Simulation summary

We ran MACE-MPA-0 (machine-learned potential) on BaPtNi (Imma) and found that its max. Γ phonon freq. (computed cell) is 145.7 cm-1. When PtTiCu2 (Cmmm) is calculated with HISS, the cell volume per atom is 14 Å^3/atom. We ran DFT-PBEsol on Pb6HgTe7 (I4/mmm) and found that its ΔEf is -0.3 eV atom⁻¹. When CaScSe2 (P4/mmm) (on the lattice of CaYSe2) is calculated with DFT (LDA), the density of states within about 0.2 eV of the Fermi energy is 0.451 states/eV per atom and the avg. Fermi velocity vF is 5.262 10⁵ m/s. We ran SevenNet-0+D3(BJ) (machine-learned potential) on YInSiGeO7 (P1) and found that its isotropic shear modulus μ (Hill approximation) is 46.42 GPa, its polycrystalline Young's modulus (Hill) is 124.0 GPa, its max. Γ phonon freq. (computed cell) is 962.7 cm-1, its alloy formation enthalpy from the C2 parent compounds YInGe2O7 and YInSi2O7 is 6.426 meV/atom, its Poisson's ratio νH in the Hill approximation is 0.335 and its polycrystalline longitudinal sound velocity is 6.253 km/s. We ran MACE-MPA-0 (machine-learned potential) on In2Te (R-3m) (at 8 GPa) and found that its cell volume per atom is 27 Å^3/atom. We ran DFT (LDA) on Pb2Ge2STe3 (R3m) (+1.2% biaxial strain in the (0001) plane) and found that its calculated min. direct gap is 0.459 eV. We ran HISS on MnGa4 (Im-3m) (-1% biaxial strain in the (001) plane) and found that its calculated bandgap energy is 0.0 eV. Experimentally, unstrained MnGa4 (Im-3m) has a band gap of 0 eV (a metal, no gap). We ran SCAN on WMoSiGe3 (Cm) (+1% uniaxial strain along [100], other dimensions held) and found that its density of states within about 0.2 eV of the Fermi energy is 0.147 states/eV per atom. We ran DFT-HSE06 on Ti2W (P-3m1) and found that its calculated bandgap energy is 0.0 eV. When TiNb2Al9 (Fmmm) (at 2.5 GPa) is calculated with PET-OMat-S (machine-learned potential) (remark: without LO-TO splitting), the top zone-centre optical mode is 387 cm-1. When SrLa2Te2F4 (I4/mmm) is calculated with DFT-PBEsol (remark: doubtful), the static dielectric constant is 16.